According to r2SCAN meta-GGA, CsRbPdSi$_2$ (cesium rubidium palladium silicide) (P3m1, No. 156) has a bulk modulus of 19 GPa. According to HSE06 hybrid DFT, silver (Ag) (Im-3m, No. 229) (under 7.5 GPa pressure) has a density of states within about 0.2 eV of the Fermi level of 0.241 states/eV per atom and a mean Fermi velocity of 16.02 10⁵ m/s. At the PET-OMat-S (machine-learned potential) level, Al$_2$B$_3$N$_3$P$_2$ (I-4m2, No. 119) shows a shear modulus (Hill average) of 90.60 GPa, a Young's modulus (Hill average) of 232.7 GPa, an elastic constant C11 of 305.4 GPa, an elastic constant C12 of 66.88 GPa, an elastic constant C13 of 129.3 GPa and an elastic constant C33 of 386.9 GPa. At the rVV10 level, C$_{13}$H$_{10}$P$_4$O$_5$ (C2, No. 5) (remark: doubtful) shows a hole mass (harmonic mean over directions) of 2.923 m_e. At the WC level, BeCdHgSe3 (P3m1) (+1% biaxial strain in the (0001) plane, other dimensions held) shows a computed band gap of 0.20 eV. At the r2SCAN meta-GGA level, the Co-Al-Ga compound Co$_6$Al$_5$Ga$_3$ (Pm, No. 6) (ordered Pm structure with 75% unlike-atom pairs) shows a formation energy of -0.33 eV per atom. According to r²SCAN+rVV10, the Ta-Co compound Ta$_8$Co (I4/mmm, No. 139) (-1% equibiaxial strain in (001)) has a volume of 16.8 Å³ per atom. At the TASK level, LaCdPTe (R-3m) shows a hole mass (harmonic mean over directions) of 1.077 m_e. At the HSE06 hybrid DFT level, the Nb-Cr-Mn-Ni compound Nb$_2$CrMn$_3$Ni$_6$ (C2/m, No. 12) (same cell size and shape as Nb$_2$CrMn$_3$Ru$_6$) shows a computed band gap of 0.00 eV. As measured, unstrained Au3In (Pmmn) has a volume of 17.98 Å³/atom (diffraction). At the DFT (PBEsol) level, ε-Au$_3$In (+0.75% equibiaxial strain in (001)) shows a volume of 18.0 Å³ per atom. As measured, C8H12N4 (P-1) at ambient pressure has a volume of 9.86 Å³/atom (183 K, diffraction). According to HSE06+D3(BJ), C$_8$H$_{12}$N$_4$ (P-1, No. 2) (under 0.5 GPa pressure) has a volume of 9.0 Å³ per atom. According to r²SCAN+SOC, the Nb-Zn-Bi compound Nb$_6$ZnBi$_2$ (P-62m, No. 189) has a volume of 19.5 Å³ per atom.